[LDA] MgCdZn4S6 (#160), (11-20) plane strained biaxially by -1%: mh* (harmonic average over directions) = 0.553 m_e, strain energy = 1.698 meV atom⁻¹, mean in-plane stress (negative in compression) = -1.230 GPa
[LDA] Cu2ZnZrS4 (#121): E_form = -0.88 eV per atom
[GGA-PBEsol] B20 cobalt monogermanide (#198) (remark: doubtful: it includes the strain energy of another functional's geometry): E_form = -0.29 eV per atom
[AM05] Mg2CdZnO4 (#6), [001], [010] shear strain component = +1.12% (remark: doubtful): mh* (harmonic average over directions) = 0.729 m_e
[AM05] Hf6C5 (#12), (001) plane strained biaxially by +2.4%: DOS near EF (about ±0.4 eV) = 0.242 states/eV per atom
[r²SCAN] IrCuAl (#12), at 4 GPa: volume per atom = 13.0 Å³ per atom
[HSE06] NaCrSe2 (R-3m), +3% biaxial strain in the (0001) plane: total magnetic moment per atom = 0.75 μ_B/atom [measured: unstrained NaCrSe2 (R-3m): saturation moment per atom = 0.75 μB (single crystal, in a saturating field, 2 K, SQUID magnetometry)]
[PBE+D3(BJ)] Bi4Sb2Te9 (#12): volume per atom = 33.0 Å³ per atom
[rev-vdW-DF2] boron nitride (#42), (010) plane strained biaxially by -1.2%: volume per atom = 8.7 Å³ per atom [measured: unstrained BN (F-43m): volume = 5.91 Å³/atom (diffraction)]
[MACE-MPA-0 (machine-learned potential)] CoPd3Ni2 (Amm2) (remark: without LO-TO splitting): top zone-centre optical mode = 233 cm^-1
[GGA-PBE] MoMn (#123): total magnetic moment per atom = 0.00 μ_B/atom
[GGA-PBEsol] Zn3S2Se (#156): calculated E_gap = 1.48 eV
[GGA-PBE] LiFeNbO4 (#74), [100], [010] shear strain component = +3%: total magnetic moment per atom = 0.57 μ_B/atom
[B3LYP] AlB3N2P2 (#160), at 9 GPa: calculated minimum direct band gap = 2.722 eV
[PET-MAD-S 1.6+D3(BJ) (machine-learned potential)] BiAlSe2Te (#160): lowest zone-center optical phonon frequency (negative if imaginary) = 34.71 cm^-1
[r²SCAN] Cu2ZnSnSSe3 (#8): volume per atom = 22.2 Å³ per atom
[CHGNet 0.3.0 (machine-learned potential)] ThPt2Si2 (#129), (001) plane strained biaxially by -2%: lowest zone-center optical phonon frequency (negative if imaginary) = 32.79 cm^-1
[Tersoff (force field)] Ge3Si7 (Cm), -2.4% uniaxial strain along [010]: volume per atom = 20.5 Å³ per atom
[GGA-PBE] BST 50/50 (#123), -0.75% [001] uniaxial strain: lattice constant a = 3.996 Å, length of lattice vector c = 7.913 Å, crystal density = 5.477 g cm⁻³, mean distance to the closest neighbouring atom = 2.141 Å, minimum first-shell coordination distance d_min of Sr = 2.764 Å, longest Sr bond length in the first coordination shell = 2.825 Å
[RPBE+D3] defect chalcopyrite CdAl2Te4 (#82): electron effective mass = 0.31 m_e
[GGA-PBE] Pb2FeNbO6 (P4/mmm), -0.5% biaxial strain in the (100) plane: total magnetic moment per atom = 0.40 μ_B/atom
[SevenNet-0 (machine-learned potential)] ZrSnO4 (#31): E_form = -2.51 eV per atom
[RPBE] orthorhombic germanium(II) sulfide: calculated E_gap = 1.40 eV [measured: band gap = 1.65 eV]
[HSEsol] Hg3In2S6 (#156): calculated minimum direct band gap = 0.180 eV